formula	space group	system	method	remark	calculated band-gap energy [eV]	expt.
ScBiFe₂O₆	R3	spins ferromagnetic	PBEsol	-	0.0	-
Ga₄AlAs₃Sb₂	Imm2	+0.75% biaxial strain in the (100) plane	MS-PBEl	-	0.3	-
BaCdMnZn₂As₂O₂	I4mm	on the lattice of BaSrMnZn2As2O2	PBEsol+DMFT	-	0.0	-
Mn₄Fe₂AlGa	Pmmm	-	PBEsol	-	0.0	-
SrCa₂Cr₃Ni₃P₆	F222	at 9 GPa	mTASK	-	0.0	-
NiTaF₆	I4/mmm	-	r2SCAN	doubtful: this method may have relaxed the cell to another structure than the given one	0.0	-
ilmenite-type magnesium metagermanate	-	+1% uniaxial strain along [0001]	PBEsol	-	3.9	unstrained MgGeO3 (Pbca): optical gap 5.68 eV (polycrystal, 295 K, diffuse reflectance)
LiNaAl₂Se₄	Amm2	-	LDA	-	1.7	-
Ge₄Si₅C₃	Pm	at 4 GPa	r2SCAN	-	0.0	-
Zn₂Ge₂PAs₃	Amm2	-	HSE06	-	0.0	-
Ta₃Mo₄	I4/mmm	-	PBEsol	-	0.0	-
CrF5	C2/m	-	HSE06+D3(BJ)	-	2.9	-
C2H3N	P21/c	at 3 GPa	r²SCAN+D3(BJ)	-	6.6	-
CrAu₃	Pm3̄m	spins parallel	LDA	-	0.0	-
C₄₂F₂₈	P1̄	-	r²SCANh	-	2.0	-
GdNiPb2	P4/nmm	-	PBEsol	-	0.0	-
Ti₃VC₂P₂	P6̄m2	P-6m2 order with 20% unlike pairs	HSE06	-	0.0	-
Cd₄SSe₂Te	Amm2	at 4 GPa	LC-ωPBE	-	5.8	-
CrPt9Au2	P4/mmm	on the lattice of CrPt9Cu2	PBEsol+DMFT	-	0.0	-
Ba2IrAl	R3m	-	LDA	-	0.0	-
K₂SrCd₂Te₄	C2/m	-	HSE06	-	2.1	-
GeSe3	P21/m	+1.6% biaxial strain in the (001) plane, other dimensions held	rev-vdW-DF2	-	0.0	GeSe3 (amorphous): optical gap 2.12 eV (film, evaporated, annealed at 250 C, Tauc plot)
VCo2Al	P4/mmm	-	PBEsol+DMFT	-	0.0	-
Ba₃In₂As₂P₂	Cm	-	evGW@r²SCAN	-	0.8	-